Simulation summary

* L21 Fe₂TiAl: r²SCAN V/N 12.1 Å3/atom
* rhombohedral LiNiMnRuO₆ in R3, #146: r²SCAN+U V/N 9.8 Å3/atom
* Mg2Cr5C3 in I4/mmm: r²SCAN V/N 11.6 Å3/atom
* monoclinic CaCuMgVSe₄ in P2₁/m, #11: r²SCAN V/N 21.2 Å3/atom
* orthorhombic Y₅B in Pmmn, #59: r²SCAN V/N 28.5 Å3/atom
* V4CrRh in P-4m2: r²SCAN V/N 13.2 Å3/atom
* cubic Laves phase ScIr₂: r²SCAN V/N 16.6 Å3/atom [measured: volume 16.53 Å³/atom (diffraction)]
* trigonal Sc(IO₃)(SeO₄) in P3, #143: r²SCAN V/N 16.4 Å3/atom
* orthorhombic MoFe₂B₄ in Immm, #71: r²SCAN V/N 8.4 Å3/atom [measured: volume 8.47 Å³/atom (diffraction)]
* orthorhombic CaY₂Ag₂O₅ in Pmmn, #59: r²SCAN V/N 14.7 Å3/atom
* Fe3SnSi in Pm: r²SCAN V/N 15.9 Å3/atom
* rhombohedral CoAlCr₂N₄ in R3̄m, #166: r²SCAN V/N 8.5 Å3/atom